{"compound": "PbZnSSe", "space_group": "Pmm2, No. 25", "method": "PBE0@PBE", "calculated minimum direct energy gap [eV]": 2.725}
{"compound": "K4HgCS", "space_group": "R3m, No. 160", "system": "biaxial ε∥ = +1%, (0001) plane", "method": "DFT (PBE)", "remark": "doubtful: the gap is so narrow that the bands may be crossed or inverted", "calculated minimum direct energy gap [eV]": 0.274}
{"compound": "LaYAl2O6", "space_group": "P4/mmm", "method": "HSEsol", "calculated minimum direct energy gap [eV]": 4.964}
{"compound": "Ge2TeSe", "space_group": "Pmc21, No. 26", "system": "ε_[100] = -1.2%, uniaxial", "method": "B3PW91", "calculated minimum direct energy gap [eV]": 1.318}
{"compound": "Ga5AlAs6", "space_group": "P3m1", "system": "-1.2% biaxial strain in the (0001) plane", "method": "PW91", "calculated minimum direct energy gap [eV]": 0.814}
{"compound": "alpha-quartz silica", "space_group": "P3221, No. 154", "measured": "SiO2 (P42/mnm): optical gap = 8.75 eV (single crystal, 290 K, optical absorption threshold)", "method": "PBE+D3(BJ)", "calculated minimum direct energy gap [eV]": 5.999}
{"compound": "SnSi3C4", "space_group": "P-43m, No. 215", "system": "+1% strain along [111], no Poisson relaxation", "method": "GFN1-xTB (tight binding)", "calculated minimum direct energy gap [eV]": 2.090}
{"compound": "cadmium sulfide", "space_group": "P63/mmc, No. 194", "system": "ε_[11-20] = -1%, uniaxial", "measured": "unstrained CdS (P63mc): band gap = 2.42 eV", "method": "HSE06@PBE", "calculated minimum direct energy gap [eV]": 1.626}
{"compound": "Mg3ZnO4", "space_group": "C2/m, No. 12", "system": "applied [100]–[010] shear of +2.25%", "method": "DFT (PBEsol)", "calculated minimum direct energy gap [eV]": 3.605}
{"compound": "PAsO4", "space_group": "Pnma, No. 62", "system": "biaxial ε∥ = -2.4%, (001) plane", "method": "HSE06@PBE", "calculated minimum direct energy gap [eV]": 6.304}
{"compound": "Zr3Si3N8", "space_group": "Pm, No. 6", "method": "DFT (PBE)", "calculated minimum direct energy gap [eV]": 1.959}
{"compound": "lithium carbonate", "space_group": "C2/m, No. 12", "measured": "Li2CO3 (C2/c): optical gap = 7.5 eV (roughly, between 7.1 and 7.6 eV by the onset's assumed shape, at 295 K, by reflection electron energy loss spectroscopy)", "method": "DFT (r2SCAN)", "calculated minimum direct energy gap [eV]": 5.499}